Simulation summary

| Formula | Space group | System | Functional | Remark | Result | measured |
|---|---|---|---|---|---|---|
| BaLa4FeCu4O13 | P4/m, #83 | Va_{O}[0] (next to 2 Fe), 46-atom cell | SOGGA | - | density of states within about 0.4 eV of the Fermi level 0.242 states/eV per atom; spin polarisation near the Fermi level -30.66 %; largest spin moment on one atom 3.094 μB | - |
| RuCo4InGa2 | I4/mmm | - | DFT-PBEsol | - | formation energy 0.0 eV per atom | - |
| InAlBi2 | I-42d, #122 | (110) face, 4.6 Å film | DFT-r2SCAN | - | electron affinity 3.6 eV | - |
| Ru2NiB2 | P4/mbm, #127 | Va_{Ru}[0], 40-atom cell | DFT-PBEsol | - | density of states within about 0.4 eV of the Fermi level 0.625 states/eV per atom | - |
| MgCd2Zn2Se5 | R3m, #160 | Va_{Se}[0] (next to 1 Cd and 3 Mg), 40-atom cell, from the pure elements | r2SCAN+D3(BJ) | - | formation energy 3.8 eV | - |
| Zr4WZn3 | P4/mmm, #123 | (110) face, 7.1 Å film | DFT-r2SCAN | - | density of states within about 0.2 eV of the Fermi level 1.084 states/eV per atom | - |
| RhPSe | P213, #198 | (110) face, 8.2 Å film | AM05 | - | electron affinity 4.4 eV | - |
| InSnBi | - | (100) film, about 9 Å thick, with Hg for the outermost In | GAM | - | calculated band gap 0.0 eV | - |
| FeCo5Ni12 | Cmmm, #65 | Fe_{Co}[0] (site 2 of 3), 36-atom cell | DFT-HSE06 | - | density of states within about 0.4 eV of the Fermi level 0.332 states/eV per atom; spin polarisation near the Fermi level -42.60 %; net spin moment of the cell 43.46 μB; largest spin moment on one atom 3.324 μB | - |
| Ta6Mo2W3Co | Immm | - | DFT-r2SCAN | - | volume 16 Å³ per atom | - |
| Zr4C3P | R-3m | neutral N interstitial, 32-atom cell | DFT-HSE06 | - | density of states within about 0.4 eV of the Fermi level 0.143 states/eV per atom | - |
| Sc3Ti5N8 | R-3m | - | HSE12s | - | density of states within about 0.4 eV of the Fermi level 0.263 states/eV per atom | - |
| VO | R-3m, #166 | - | DFT-PBEsol | - | formation energy -1.7 eV per atom | VO (Fm-3m): formation enthalpy = -420 kJ/mol (298 K) |
| Pt4S3Se5 | - | Bi_{Pt} (site 4 of 4) in a sheet, 12.5% Bi | DFT-PBEsol | doubtful | calculated widest gap near the Fermi level 0.481 eV | - |
| TiZnIn2 | P4/mmm, #123 | Au_{Zn}, 1 in 8 | MACE-MPA-0 (machine-learned potential) | - | substitution energy -0.5 eV | - |
| Co4Al5Si | P-1, #2 | Ga_{Co} (12-fold site), 1 in 12 | DFT (LDA) | - | density of states within about 0.4 eV of the Fermi level 0.569 states/eV per atom | - |
| Ta2Sn | I4/mmm, #139 | (100) face, 8.8 Å film | DFT-r2SCAN | - | work function 4.0 eV | - |
| Ti2NbSn | Cmcm, #63 | (110) face, 10.4 Å film | vdW-DF3-opt2 | - | work function 4.3 eV | - |
| Hf3Zr3Co4Si6 | Amm2, #38 | Fe_{Co} (site 2 of 2), 1 in 12 | DFT-r2SCAN | - | lattice constant a 12.81 Å; lattice constant b 3.817 Å; lattice constant c 9.956 Å; mean distance from the doped site to its 4 nearest neighbours 2.314 Å; change in volume per atom 0.061 % | - |
| Al2SiS | I-42d, #122 | (110) face, 7.8 Å film | SCAN+rVV10 | - | ionization potential 5.3 eV | - |
| BeCu2Cl4 | I-42m, #121 | Va_{Cl}[0], 35-atom cell | DFT-r2SCAN | - | net spin moment of the cell 1 μB; largest spin moment on one atom 0.147 μB | - |
| Sb4Te3 | R-3m | V substituting for Sb (6-fold site), 1 in 16 | DFT-PBEsol | doubtful: the moment doesn't fit the electron count, so bands are partly filled on this k-mesh | net spin moment of the cell 2.39 μB; largest spin moment on one atom 2.189 μB | - |
| HgGeS | - | (11-20) film, about 9 Å thick, with Pb for the outermost Ge | DFT-r2SCAN | - | calculated band gap 0.8 eV | - |
| TaNb3W3Mo | R3m | neutral Nb-on-W antisite (next to 1 Mo, 4 Nb, 3 Ta and 6 W), 32-atom cell, from the pure elements | DFT-PBEsol | - | formation energy 0.1 eV | - |
| TiCu2Sb | P4/mmm, #123 | Va_{Ti}[0], 32-atom cell, from the pure elements | MACE-MPA-0 (machine-learned potential) | - | formation energy 1.1 eV | - |
| Sc2CrSbO8 | Cmmm, #65 | Hf_{Sc}, 1 in 8 | DFT-HSE06 | doubtful | calculated widest gap near the Fermi level 0.893 eV | - |
| W4STe7 | P3m1, #156 | Va_{Te}[0] (site 3 of 7), 36-atom cell | DFT-HSE06 | - | calculated widest gap near the Fermi level 0.414 eV; calculated gap between filled and empty levels 0.414 eV; net spin moment of the cell 0.000 μB; largest spin moment on one atom 0.000 μB | - |
| Zr4Ti4CuAg3 | Cm, #8 | - | PET-OMat-S (machine-learned potential) | - | formation energy -0.1 eV per atom | - |
| CsVCl6 | C2/m | - | DFT-PBEsol | - | formation energy -1.3 eV per atom | - |
| Ag2HgI4 | P-42m, #111 | Cd_{Hg}, 25% Cd | GFN1-xTB (tight binding) | - | calculated widest gap near the Fermi level 3.144 eV; calculated gap between filled and empty levels 3.144 eV | Ag2HgI4 (I-4): band gap = 2.45 eV (nanostructure, diffuse reflectance) |
| Ca2PbBr6 | - | Cl_{Br} (next to 1 Ca and 2 Pb) in a sheet, 1 in 18 | DFT-r2SCAN | - | electron affinity 3.3 eV | - |
| Na3TaS4 | I-42m | - | DFT-HSE06 | - | volume 28 Å³ per atom | - |